DFT results

Si4GeC3 in P1 / DFT (PBEsol) / V/N: 13.3 Å³ per atom
CrB-type nickel monoboride / DFT (PBEsol) / V/N: 7.8 Å³ per atom; vs lab value: volume = 8.02 Å³/atom (diffraction)
GeBi2S2Te2 in R-3m, #166 / DFT (PBE) / V/N: 27.6 Å³ per atom
InGaS3 in R3c, #161 / PBE+D3(BJ) / V/N: 20.0 Å³ per atom
Mg2ZrO4 in I-42d, #122 / r2SCAN meta-GGA / V/N: 13.5 Å³ per atom
MgCd2S2Se in P3m1, #156 / DFT (PBE) / V/N: 26.3 Å³ per atom
TiAl2 in Cmmm / DFT (PBE) / V/N: 16.0 Å³ per atom; vs lab value: volume = 16.09 Å³/atom (diffraction)
geikielite (magnesium metatitanate) in R-3, #148 / SevenNet-0 (machine-learned potential) / V/N: 10.5 Å³ per atom; vs lab value: volume = 10.25 Å³/atom (diffraction)
IrPd2NiGe2 in P-4m2, #115 / DFT (PBE) / V/N: 14.9 Å³ per atom
fergusonite yttrium tantalate in C2/c, #15 / DFT (PBEsol) / V/N: 12.1 Å³ per atom; vs lab value: YTaO4 (P2/c): volume = 12.25 Å³/atom (diffraction)
V2NbTa2C5 in Immm / PET-OMat-S (machine-learned potential) / V/N: 10.5 Å³ per atom
ordered HfTi0.5Zr1.5N2 in Cm, #8 / DFT (PBEsol) / V/N: 13.5 Å³ per atom
Se3S5 in I4/mmm, #139 / PET-OMat-S (machine-learned potential) / V/N: 19.3 Å³ per atom
In3Ga2Al3P8 in Cm / DFT (PBEsol) / V/N: 22.1 Å³ per atom
ordered In0.5Ga0.5As0.5Sb0.5 in R3m, #160 / r2SCAN meta-GGA / V/N: 28.9 Å³ per atom
TaMo in Cmmm, #65 / EAM (force field) / V/N: 16.6 Å³ per atom
Ta2O5 in Pmmn / PET-OMat-S (machine-learned potential) / V/N: 14.1 Å³ per atom; vs lab value: Ta2O5 (Pmmm): volume = 12.73 Å³/atom (diffraction)
SnSiGeC3 in Cm, #8 / DFT (PBEsol) / V/N: 12.7 Å³ per atom
TaAs in I41md / MACE-MPA-0+D3(BJ) (machine-learned potential) / V/N: 17.0 Å³ per atom
wurtzite gallium(III) arsenide / DFT (PBE) / V/N: 23.7 Å³ per atom; vs lab value: GaAs (F-43m): volume = 22.59 Å³/atom (diffraction)
YGaAlN3 in P2_1, #4 / DFT (PBE) / V/N: 13.1 Å³ per atom
B20 cobalt monosilicide in P2_13, #198 / PET-MAD-S 1.6 (machine-learned potential) / V/N: 10.5 Å³ per atom
Ca2OsH6 in Fm-3m, #225 / PW91 / V/N: 10.5 Å³ per atom
Fe3Pt6NiAg2 in C2/m, #12 / DFT (PBE) / V/N: 14.9 Å³ per atom